First-principles data

Formula & Space group & Method & V/N [A^3/atom] & experiment \\
\hline
B1 CsH & - & PET-MAD (a learned potential that was trained on r2SCAN), at its own relaxed structure and not DFT's & 32.4 & volume 32.40 Å³/atom (diffraction) \\
In2BP3O12 & P63/m, hexagonal & MS2 & 12.6 & volume 12.42 Å³/atom (293 K, diffraction) \\
grossite (CaAl4O7) & - & PBE0 & 12.4 & volume 12.43 Å³/atom (diffraction) \\
SrB4O7 & Pmn21 & LDA & 8.1 & volume 8.37 Å³/atom (diffraction) \\
B1 BaO & - & revPBE+D3 & 21.3 & - \\
Ag2MoI4O14 & C2/c, monoclinic & revPBE & 18.1 & volume 14.80 Å³/atom (293 K, diffraction) \\
AuI & P42/ncm, tetragonal & PBE & 39.5 & volume 32.48 Å³/atom (diffraction) \\
Na2Te & Fm-3m, cubic & revPBE & 34.4 & volume 32.60 Å³/atom (diffraction) \\
BaFe2Se3 & Pnma, orthorhombic & rev-vdW-DF2 & 23.4 & volume 24.50 Å³/atom (5 K, diffraction) \\
rocksalt UO & - & HSE06+D3 & 14.0 & volume 14.89 Å³/atom (diffraction) \\
KOH & P21/c & HSEsol & 13.1 & volume 14.04 Å³/atom (diffraction) \\
CeCu2Si2 & I4/mmm, tetragonal & AM05 & 15.7 & volume 16.59 Å³/atom (198 K, diffraction) \\
hcp Lu & - & HSE06 & 30.6 & volume 29.50 Å³/atom (diffraction) \\
B20 CoSi & P213 & vdW-DF3-opt2 & 10.8 & - \\
Tl2CdSnSe4 & I-42m, tetragonal & PBEsol & 27.1 & - \\
RbAuI3 & C2/m, monoclinic & PBEsol & 39.0 & volume 40.85 Å³/atom (295 K, diffraction) \\
KCN & Pmmn & PET-OMATPES (a learned potential that was trained on r2SCAN), at its own relaxed structure and not DFT's & 22.6 & - \\
BaV2O6·H2O & P212121, orthorhombic & optB88-vdW & 13.6 & - \\
TmNi2B2C & I4/mmm & BEEF-vdW & 10.8 & - \\
C15 SmRh2 & - & PBEsol & 17.6 & volume 17.86 Å³/atom (diffraction) \\
B33 ZrNi & Cmcm & HSE06+D3 & 15.7 & volume 16.65 Å³/atom (diffraction) \\
1T-HfTe2 & - & PBE & 33.0 & - \\
stolzite (PbWO4) & - & PBE & 15.7 & volume 14.89 Å³/atom (diffraction) \\
orthorhombic Ag2CrO4 & - & PBEsol & 13.4 & volume 13.99 Å³/atom (diffraction) \\